We ran HSE on hexagonal InAl3N4 in P63mc and found that its calculated VBM–CBM gap is 3.99 eV.
When trigonal LiCuMn5Te8 in P3m1 is calculated with r²SCAN, the calculated VBM–CBM gap is 0.00 eV.
We ran r2SCAN+U on orthorhombic SrNiCo2O6 in Cmcm and found that its calculated VBM–CBM gap is 1.80 eV.
In experiments on TmTe (Fm-3m), the band gap is 0.3 eV (rocksalt). We ran r2SCAN+rVV10 on TmTe in Fm-3m (remark: 4f levels left out) and found that its calculated VBM–CBM gap is 0.00 eV.
We ran r²SCAN on cubic Li12Al3Si4 in I-43d and found that its calculated VBM–CBM gap is 0.00 eV.
We ran HSE on cubic MgCuP in F-43m and found that its calculated VBM–CBM gap is 1.56 eV.
When Lu2Zn5Hf5F36 in P-1 is calculated with PBE0, the calculated VBM–CBM gap is 8.23 eV.
We ran r²SCAN on NaSc3C in Pm-3m (no spin) and found that its calculated VBM–CBM gap is 0.00 eV.
When tetragonal BaRu4B4 in P42/n is calculated with r²SCAN, the calculated VBM–CBM gap is 0.00 eV.
We ran HSE on Ba2TiPoO6 in R3 and found that its calculated VBM–CBM gap is 3.78 eV.
When tetragonal Y11Fe12C18 in I4/mmm is calculated with r²SCAN, the calculated VBM–CBM gap is 0.00 eV.
We ran HSE on hexagonal Cu2V2Te3 in P63/mmc and found that its calculated VBM–CBM gap is 1.80 eV.
When Ba2PbSbO6 in R-3 is calculated with r2SCAN+rVV10, the calculated VBM–CBM gap is 0.00 eV.
We ran HSE on orthorhombic Rb3Li4Mg4H5F10 in Cmmm and found that its calculated VBM–CBM gap is 7.16 eV.
We ran HSE on monoclinic Nb3SI7 in C2/m and found that its calculated VBM–CBM gap is 1.50 eV.
When CrC2O4F6 in R-3m is calculated with HSE, the calculated VBM–CBM gap is 2.14 eV.
When orthorhombic KZnAl2P3 in Ama2 is calculated with r²SCAN, the calculated VBM–CBM gap is 0.75 eV.
We ran HSE on orthorhombic InGaS2 in Pmn21 and found that its calculated VBM–CBM gap is 2.45 eV.
We ran r2SCANh on orthorhombic LiBiHgAl2Te3 in Pmm2 and found that its calculated VBM–CBM gap is 0.28 eV.
We ran r2SCAN+rVV10 on tetragonal SrY3Te4 in I4/mmm and found that its calculated VBM–CBM gap is 0.00 eV.
In the lab, ZnGeN2 (Pna21) shows a band gap of 3.2 eV (powder, diffuse reflectance at room temperature). When tetragonal ZnGeN2 in P-4m2 is calculated with G0W0 with spin-orbit coupling, the calculated VBM–CBM gap is 2.69 eV.
When SnSbSe in P3m1 is calculated with HSE (remark: without spin-orbit coupling), the calculated VBM–CBM gap is 0.11 eV.
We ran r2SCANh on Co3TiO8 in P21/c and found that its calculated VBM–CBM gap is 0.00 eV.
When MgHg2ZnSe4 in I-42m is calculated with HSE, the calculated VBM–CBM gap is 1.23 eV.
When triclinic YMg4Al7C8 in P1 is calculated with r2SCANh, the calculated VBM–CBM gap is 2.12 eV.
Measurements on Ag0.25Zn0.75 (alloy, P63/mmc) find a band gap of 0 eV (a metal, no gap). When orthorhombic AgZn3 in Pmm2 is calculated with r²SCAN, the calculated VBM–CBM gap is 0.00 eV.
When V2Rh2Ge9 in Imm2 is calculated with HSE, the calculated VBM–CBM gap is 0.68 eV.
We ran HSE on monoclinic La2ScAlO6 in P21/c and found that its calculated VBM–CBM gap is 5.91 eV.
When trigonal TmAgTe2 in P-3m1 is calculated with HSE (remark: 4f levels left out), the calculated VBM–CBM gap is 1.18 eV.
We ran DD-RSH-CAM with spin-orbit coupling on orthorhombic ZrSn2O6 in Cmmm and found that its calculated VBM–CBM gap is 4.55 eV.
In experiments on Hg2Ta2O7 (Fd-3m), the band gap is 1.8 eV. When pyrochlore Hg2Ta2O7 is calculated with HSE, the calculated VBM–CBM gap is 2.10 eV.
Experiment gives BiCuOS (P4/nmm) a band gap of 1.07 eV (powder, infrared diffuse reflectance). We ran r2SCAN+rVV10 on tetragonal BiCuOS in P4/nmm and found that its calculated VBM–CBM gap is 0.80 eV.